Computed values

formula	symmetry	case	measured	method	remark	ΔHf [eV/atom]
strontium lead hafnium oxide (SrPbHf2O6)	Pmm2	-	-	DFT-PBE	doubtful: it includes the strain energy of another functional's geometry	-2.98
aluminum tantalum oxide (AlTaO4)	P-4m2	-	-	r²SCAN+D3(BJ)	-	-3.01
Ge2InSbTe5	P3m1	ordered P3m1 structure with 10% unlike-atom pairs	-	PET-OMat-S (machine-learned potential)	doubtful: it includes the strain energy of another functional's geometry	-0.14
Pb2TiNbO6	P4/mmm	-	-	DFT-PBEsol	-	-2.23
Zr3Al	P63/mmc	-	-	PET-OMAD-S (machine-learned potential)	-	-0.29
Ru2PdNi2Si10	R3m	-	-	DFT (r2SCAN)	-	-0.30
Sc5Al2N7	C2/m	-	-	WC	doubtful: it includes the strain energy of another functional's geometry	-1.81
MoSe2Te2Zr	Pm	-	-	DFT-PBE	doubtful: it includes the strain energy of another functional's geometry	-0.61
beta-CsI3Pb	-	-	CsI3Pb (Pnma): formation enthalpy -538.9 kJ/mol (solution calorimetry in DMSO)	DFT-PBEsol	doubtful: it includes the strain energy of another functional's geometry	-1.18
sodium bismuth tin oxide (NaBiSn2O6)	C2/m	-	-	MACE-MPA-0 (machine-learned potential)	-	-1.57
intermetallic Zr2OsCo3	R-3m	-	-	DFT-PBE	-	-0.36
SnC	P63mc	started as P63mc	-	r²SCAN+rVV10	-	0.67